Simulation summary

With RPBE, we obtain for BiPS4 [Ibca] (remark: it relaxed far from the starting structure) a lattice parameter a of 11.841 Å, a cell length b of 11.394 Å and a cell length c of 22.224 Å. As measured, it has a = 10.601, b = 11.112, c = 19.661 Å (diffraction, on the paper's own axes).